Simulation summary

Formula & Space group & System & observed & Theory & Remark & Computed band gap [eV] \\
\hline
cubic double perovskite ScPb2TaO6 & - & external pressure of 6 GPa & - & B3PW91 & - & 4.42 \\
Fe2P2N3Br3 & P1, no. 1 & - & - & PBEsol+DMFT & - & 0.23 \\
Po3AsP & P2/c & +2.25% biaxial strain in the (100) plane & - & HSE06+D3(BJ) & - & 0.00 \\
WCo7 & Fm-3m & on the lattice of WCu7 & - & PBEsol+DMFT & - & 0.00 \\
Sr4Sn3O10 & I4/mmm & - & - & TPSS & - & 2.17 \\
ZrS & P6_3/mmc, no. 194 & - & ZrS (NaCl type, Fm-3m): band gap = 0 eV (a metal, no gap) & MS0 & - & 0.00 \\
Ni3GeSe2 & P6_3/mmc, no. 194 & - & - & DFT-LDA & - & 0.00 \\
monoclinic Cu2SiS3 & Cc & at 10 GPa & Cu2SiS3 (Cc) at ambient pressure: band gap = 2.56 eV (powder) & hybrid DFT (HSE06) & - & 2.57 \\
CaSnC2O6 & R-3, no. 148 & +3% (0001) biaxial strain & - & hybrid DFT (HSE06) & - & 4.97 \\
TaTi5Co2 & P-4m2, no. 115 & - & - & hybrid DFT (HSE06) & - & 0.00 \\
ZnH12TeO9 & R3 & - & - & hybrid DFT (HSE06) & - & 5.92 \\
Ag2InBi3 & Amm2, no. 38 & - & - & hybrid DFT (HSE06) & - & 0.00 \\
CaTiGe2O7 & C2, no. 5 & +1% (001) biaxial strain & - & LAK & - & 3.74 \\
Au5Ga3 & P4/mmm, no. 123 & lattice parameters set to Au5Al3 values & - & hybrid DFT (HSE06) & - & 0.00 \\
Sn2PtTe6 & P-3m1 & -2.4% biaxial strain in the (10-10) plane & - & hybrid DFT (HSE06) & - & 0.00 \\
Pb2HgZn2Te5 & R3m, no. 160 & lattice parameters set to Cd2HgZn2Te5 values & - & hybrid DFT (HSE06) & - & 0.54 \\
PbSnSTe & I-4m2, no. 119 & - & - & r²SCAN+rVV10 & - & 0.00 \\
C8H6N2O2Te4 & P-1 & - & - & r²SCAN+D3(BJ)+SOC & - & 0.00 \\
NbSTe & F-43m, no. 216 & lattice parameters set to PtSTe values & - & DFT (PBEsol) & - & 0.00 \\
Nb2WCo4Ag & Pmmm & - & - & TM & - & 0.00 \\
Y2Zn17 & R-3m & +1.2% biaxial strain in the (0001) plane & - & DFT (PBEsol) & - & 0.00 \\
Sc3Ag3VTe8 & R-3m & at 1.5 GPa & - & hybrid DFT (HSE06) & - & 0.00 \\
NbAs2 & C2/m, no. 12 & -1.2% (001) biaxial strain & unstrained NbAs2 (C2/m): band gap = 0 eV (a metal, no gap) & PBE0 & doubtful & 0.58 \\
FePtCu & Imm2, no. 44 & UUD spin structure & - & WC & - & 0.00 \\
CrOsCo4Al2 & R-3m, no. 166 & - & - & LDA+SOC & - & 0.00 \\
C10H10Br2O2 & Cc, no. 9 & - & - & rVV10 & - & 1.56 \\
Ta2MoOs & Fm-3m, no. 225 & - & - & MN15-L & - & 0.00 \\
GeSe3 & P2_1/m, no. 11 & -1.6% (001) biaxial strain & GeSe3 (amorphous): optical gap = 2.12 eV (film, evaporated, annealed at 250 C, Tauc plot) & rev-vdW-DF2 & - & 0.00 \\
BaNa6P & R-3m & - & - & DFT (PBEsol) & - & 0.00 \\
Ga2TeSe & P3m1, no. 156 & - & GaTe0.5Se0.5 (alloy, monoclinic, C2/m): band gap = 1.8 eV (nanostructure, photoluminescence) & HSE06+D3 & - & 1.32 \\
Nb4Fe4Ru4Al3Ga & P-43m & - & - & hybrid DFT (HSE06) & - & 0.82 \\
Ca2MnO3 & Immm & +1.2% uniaxial strain along [010] & - & hybrid DFT (HSE06) & - & 4.11 \\